First-principles data

mBEEF run on BiSc [Pm3̄m, no. 221] (remark: doubtful) finished: mean Fermi velocity ⟨vF⟩ = 3.173 10⁵ m/s
r2SCAN meta-GGA run on Ru₂MoTi [P4/mmm, no. 123], +0.8% biaxial strain in the (100) plane finished: mean Fermi velocity ⟨vF⟩ = 4.527 10⁵ m/s, E(ε) − E(0) = 2.456 meV atom⁻¹, mean in-plane normal stress in the tension-positive convention = 3.723 GPa
HSE06 hybrid DFT run on WCo2Ni [P4/mmm], +2.4% uniaxial strain along [001] finished: mean Fermi velocity ⟨vF⟩ = 4.245 10⁵ m/s
DFT (PBEsol) run on L1₂-ordered AgPt₃, -0.5% uniaxial strain along [110] finished: mean Fermi velocity ⟨vF⟩ = 4.334 10⁵ m/s, E(ε) − E(0) = 0.231 meV atom⁻¹, applied uniaxial stress (σ > 0 for tension) = -0.969 GPa
AM05 run on GaSn₃ [Pm3̄m, no. 221], on the lattice of Cu3Ga (remark: doubtful) finished: mean Fermi velocity ⟨vF⟩ = 14.20 10⁵ m/s
DFT (PBEsol) run on Ni [Im3̄m, no. 229] finished: mean Fermi velocity ⟨vF⟩ = 2.476 10⁵ m/s, spin polarization near the Fermi level = -61.62 %, maximum atom-resolved spin moment = 0.551 μ_B, total energy with respect to the face-centered cubic phase = 100.7 meV atom⁻¹ [measured: Ni (Fm-3m): ordered moment 0.62 μB (for Ni, neutron scattering)]
WC run on SnZn3 [Pm-3m] (remark: doubtful) finished: mean Fermi velocity ⟨vF⟩ = 13.10 10⁵ m/s
r²SCAN+SOC run on SnZnBa₂ [Imm2, no. 44] finished: mean Fermi velocity ⟨vF⟩ = 2.890 10⁵ m/s